Simulation summary

v2-sregTM predicts that CrZn₆Ga₆ [C2/m, monoclinic] has a net spin moment of 0.2 μB per atom.
r2SCAN-L predicts that BaRuPtO₆ [P-31c, trigonal] has a N(E) within ~0.4 eV of EF of 0.346 states/eV per atom, a spin polarisation near the Fermi level of 73.03 % and a largest single-site spin moment (m_max) of 1.374 μ_B.
WC gives L12 Ag₃In a theoretical bandgap of 0.0 eV.
HISS predicts that SrCaIrPtSn₄ [Amm2, orthorhombic] has a V/N of 23 Å3/atom.
Measurements on InTaO4 (wolframite, P2/c) find a bulk modulus of 179 GPa. PET-OMat-S (machine-learned potential) gives InTaO₄ [Cmcm, orthorhombic] a bulk elastic modulus of 69 GPa.
r2SCAN+D3(BJ) predicts that TiMo3Se6Te2 [Imm2] has an a of 3.391 Å, a lattice parameter b of 26.34 Å, a unit-cell parameter c of 5.918 Å, a density of 6.691 g/cc, an average nearest-neighbour interatomic distance of 2.562 Å and a smallest first-neighbour distance of titanium of 2.537 Å.
r2SCAN gives LiAlTiSe₄ [I-4, tetragonal] a V/N of 26 Å3/atom.
r2SCAN gives BiSeO [I4/mmm] a me* of 0.28 mₑ.
PBEsol gives PdNi₇Si₈ [Cm, monoclinic] a V/N of 12 Å3/atom.
PBEsol predicts that Cs₃KAg₂As₂ [Pm, monoclinic] (constrained to the Cs₃KAg₂P₂ lattice) (remark: doubtful) has a me* of 0.33 mₑ.
r2SCAN-L predicts that LaC2 [Fm-3m] has a N(E) within ~0.2 eV of EF of 0.921 states/eV per atom and a mean Fermi speed of 4.896 10⁵ m/s.
When unstrained C10H10F6IN2P (C2/m) is measured, the volume is 12.15 Å³/atom (100 K, diffraction). r2SCAN+D3(BJ) predicts that C₁₀H₁₀F₆IN₂P [C2/m, monoclinic] (ε_biax = -1% in the (100) plane) has a V/N of 12 Å3/atom.
vdW-DF-C09 gives Rb₂PdH₆ [Fm-3m, cubic] (ε_biax = -0.5% in the (001) plane) (remark: doubtful) a me* of 0.84 mₑ.
SevenNet-0 (machine-learned potential) predicts that MnFeCo2Ni [Fmm2] (remark: doubtful: it relaxed to a cell whose proportions differ from the given one's by over 8%) has a lowest optical phonon frequency at Γ (imaginary shown as negative) of -100.8 1/cm.
PBEsol predicts that Cs2KYBr6 [Fm-3m] (+3.6% biaxial strain in the (001) plane, other dimensions held) has an E(ε) − E(0) of 10.35 meV atom⁻¹ and an avg. in-plane stress (+ = tension) of 1.113 GPa.
PBEsol gives Y₄AsSb₂Se [Imma, orthorhombic] (Imma configuration, 62% heteroatomic pairs) a bulk elastic modulus of 74 GPa.